First-principles data

## alpha-cristobalite silicon(IV) oxide
PBE results
volume per atom: 13.5 Å³/atom
experiment: volume 14.27 Å³/atom (296 K, diffraction)

## MoSSe (P-6m2, no. 187)
LDA results
volume per atom: 18.1 Å³/atom

## VW3Ge2Si6 (Cm, no. 8)
PBEsol results
volume per atom: 13.6 Å³/atom

## NbPt3S6Se2 (P2/m), -3% biaxial strain in the (100) plane
GFN1-xTB (tight binding) results
volume per atom: 16.8 Å³/atom

## Sn3Se2S4 (P-1)
PBE+D3(BJ) results
volume per atom: 23.6 Å³/atom

## matlockite (PbFCl), biaxially strained by -0.75% in the (001) plane
LDA results
volume per atom: 19.1 Å³/atom
experiment: unstrained PbFCl (P4/nmm): volume 20.32 Å³/atom (diffraction)

## Al2Cu (P-3m1, no. 164), uniaxially strained by +0.5% along [1-100]
EAM (force field) results
remark: doubtful: it relaxed to a cell whose proportions differ from the given one's by over 8%
volume per atom: 13.8 Å³/atom
experiment: unstrained Al2Cu (I4/mcm): volume 14.96 Å³/atom (diffraction)

## AgIn2 (I4/mmm, no. 139), at 2 GPa
PBE results
volume per atom: 22.3 Å³/atom
experiment: AgIn2 (I4/mcm) at ambient pressure: volume 22.17 Å³/atom (diffraction)

## Sc4AlN5 (I4/mmm, no. 139), at 5 GPa
CHGNet 0.3.0 (machine-learned potential) results
volume per atom: 10.7 Å³/atom

## W2NbCN2 (Pm, no. 6)
PET-OMat-S (machine-learned potential) results
volume per atom: 11.3 Å³/atom

## nickel (Fm-3m, no. 225), at 12 GPa
ADP (force field) results
volume per atom: 10.3 Å³/atom
experiment: Ni (Fm-3m) at ambient pressure: volume 10.94 Å³/atom (diffraction)

## TlGaSSe (P-6m2, no. 187)
rVV10 results
volume per atom: 27.2 Å³/atom

## TiPtSi2 (Pmn21, no. 31), biaxially strained by -2% in the (100) plane
PET-MAD-S 1.6 (machine-learned potential) results
volume per atom: 14.1 Å³/atom

## anhydrite (CaSO4) (Cmcm)
r2SCAN results
volume per atom: 12.7 Å³/atom
experiment: volume 12.73 Å³/atom (diffraction)

## gallium monophosphide (R-3m, no. 166), biaxially strained by +3.6% in the (0001) plane
GFN1-xTB (tight binding) results
volume per atom: 24.8 Å³/atom
experiment: unstrained GaP (F-43m): volume 20.24 Å³/atom (diffraction)

## Sn2Pd3Ge (R-3m, no. 166)
PBE results
volume per atom: 18.6 Å³/atom

## GeSiO4 (P63, no. 173), biaxially strained by -2% in the (0001) plane
PBE results
volume per atom: 16.5 Å³/atom

## ScZnInO4 (R3m, no. 160)
PET-OMAD-S (machine-learned potential) results
volume per atom: 12.5 Å³/atom

## FeMnCdPb (P4mm), at 4.5 GPa
PBEsol results
volume per atom: 16.5 Å³/atom

## InGa2N3 (Cm, no. 8), Cm chemical order, 50% hetero-pairs
GFN1-xTB (tight binding) results
volume per atom: 14.2 Å³/atom

## Sc4InN5 (R-3m, no. 166), biaxially strained by -3% in the (0001) plane
MACE-MPA-0 (machine-learned potential) results
volume per atom: 11.3 Å³/atom

## 3R-copper indium oxide, biaxially strained by -3% in the (0001) plane
PET-OMat-S (machine-learned potential) results
volume per atom: 13.7 Å³/atom
experiment: unstrained CuInO2 (R-3m): volume 13.60 Å³/atom (diffraction)

## ScB4P5 (R3m, no. 160)
PET-OMat-S (machine-learned potential) results
volume per atom: 13.5 Å³/atom

## HfNb3O8 (R-3m)
PBEsol results
volume per atom: 10.2 Å³/atom